DFT results

According to r2SCAN meta-GGA, 2H-AgAlO2 (uniaxial strain ∥ [0001]: +3%) (remark: without LO-TO splitting) has a highest phonon wavenumber at q = 0 (without LO–TO splitting) of 782 cm^-1. As measured, unstrained AgAlO2 (3-layer polytype, R-3m) has a highest zone-centre phonon of 711 cm⁻¹ (powder, Raman).
According to HSE06 hybrid DFT, OsPd5 [Cmmm] (remark: without LO-TO splitting) has a highest phonon wavenumber at q = 0 (without LO–TO splitting) of 230 cm^-1.
At the DFT (PBEsol) level, Nb3CrC4 [Pm-3m] (-1% biaxial strain in the (001) plane) (remark: without LO-TO splitting) shows a highest phonon wavenumber at q = 0 (without LO–TO splitting) of 658 cm^-1.
According to PET-MAD-S 1.6 (machine-learned potential), InAl4NAs4 [R3m] (remark: without LO-TO splitting) has a highest phonon wavenumber at q = 0 (without LO–TO splitting) of 703 cm^-1.
According to DFT (PBEsol), CuSnBi [P6_3mc] (at 4 GPa) (remark: without LO-TO splitting) has a highest phonon wavenumber at q = 0 (without LO–TO splitting) of 188 cm^-1.
According to DFT (PBEsol), GaAl2As3 [P6_3mc] (remark: without LO-TO splitting) has a highest phonon wavenumber at q = 0 (without LO–TO splitting) of 381 cm^-1.
At the r2SCAN meta-GGA level, Al3B2As5 [Imm2] (remark: without LO-TO splitting) shows a highest phonon wavenumber at q = 0 (without LO–TO splitting) of 599 cm^-1.
According to PET-MAD-S 1.6+D3(BJ) (machine-learned potential), Sn2PtS4Se2 [C2/m] (remark: without LO-TO splitting) has a highest phonon wavenumber at q = 0 (without LO–TO splitting) of 315 cm^-1.
At the HSE06 hybrid DFT level, TiV2Cr [P4/mmm] (remark: without LO-TO splitting) shows a highest phonon wavenumber at q = 0 (without LO–TO splitting) of 304 cm^-1.
At the DFT (PBEsol) level, Au2ZnSb [R3m] (remark: without LO-TO splitting) shows a highest phonon wavenumber at q = 0 (without LO–TO splitting) of 164 cm^-1.
At the DFT (PBEsol) level, BaSrF2 [R-3m] (+1.5% biaxial strain in the (0001) plane) (remark: without LO-TO splitting) shows a highest phonon wavenumber at q = 0 (without LO–TO splitting) of 281 cm^-1.
According to r2SCAN meta-GGA, Hf2GeN4 [I-42d] (uniaxial strain ∥ [001]: +2.4%) (remark: without LO-TO splitting) has a highest phonon wavenumber at q = 0 (without LO–TO splitting) of 788 cm^-1.
At the HSE06+D3 level, CNH6F [R3m] (+1.5% biaxial strain in the (0001) plane) (remark: without LO-TO splitting) shows a highest phonon wavenumber at q = 0 (without LO–TO splitting) of 3158 cm^-1.
At the HSE12s level, CaPdAlSi2 [I-4m2] (remark: without LO-TO splitting) shows a highest phonon wavenumber at q = 0 (without LO–TO splitting) of 453 cm^-1.
At the r2SCAN meta-GGA level, RhPdCuAl [F-43m] (+3% biaxial strain in the (111) plane, other dimensions held) (remark: without LO-TO splitting) shows a highest phonon wavenumber at q = 0 (without LO–TO splitting) of 278 cm^-1.
According to HISS, Nb2Ru [P-3m1] (at 8 GPa) (remark: without LO-TO splitting) has a highest phonon wavenumber at q = 0 (without LO–TO splitting) of 278 cm^-1.